First-principles data

With PET-OMat-S (machine-learned potential), we obtain for zinc-blende ZnS [F-43m] (+3% biaxial strain in the (001) plane) a mean atomic volume of 21 Å³/atom. In the lab, unstrained ZnS (F-43m) shows a volume of 19.09 Å³/atom (diffraction).